Computed values

Compound	Symmetry	System	Method	Volume [Å^3/atom]	experimental value
tetragonal intermetallic Ni3In4Sn	#99	under uniaxial strain of +2.25% in the [110] direction	SevenNet-0 (machine-learned potential)	18.7	-
monoclinic C18Br2F10N2S2	#14	at p = 8 GPa	HSE06+D3	11.1	C18Br2F10N2S2 (P21/c) at ambient pressure: volume = 14.10 Å³/atom (110 K, diffraction)
orthorhombic barium strontium lead fluoride BaSrPbF6	#44	under uniaxial strain of -1% in the [100] direction	GGA-PBEsol	17.4	-
tetragonal intermetallic IrRh4	#87	-	HSE	13.6	-